DFT results

When a sheet of TaSe2 is calculated with r2SCAN meta-GGA, the unit-cell edge length a is 3.470 Å and the thickness t measured between outermost atomic centres is 3.319 Å. We ran r2SCAN meta-GGA on Ba3Ge4 (100) [Immm, No. 71] (film thickness 4.2 Å) and found that its computed electronic band gap is 0.00 eV. We ran HSE06 hybrid DFT on neutral interstitial Hf in BaHfS3 [Cmcm, No. 63] (cell size N_atoms = 30) and found that its computed largest gap near EF is 1.125 eV and its computed occupied-unoccupied gap is 0.081 eV. In experiments on Ba2In2O5 (Ima2), the optical gap is 2.94 eV (at an unstated temperature, by diffuse reflectance spectroscopy, on a polycrystal). We ran HSE06 hybrid DFT on Cd on the In site in Ba2In2O5 [P4/mmm, No. 123] (1 out of 8) (remark: doubtful) and found that its computed largest gap near EF is 1.003 eV, its net spin magnetic moment per cell is 0.000 Bohr magnetons and its largest single-site spin moment (m_max) is 0.000 Bohr magnetons.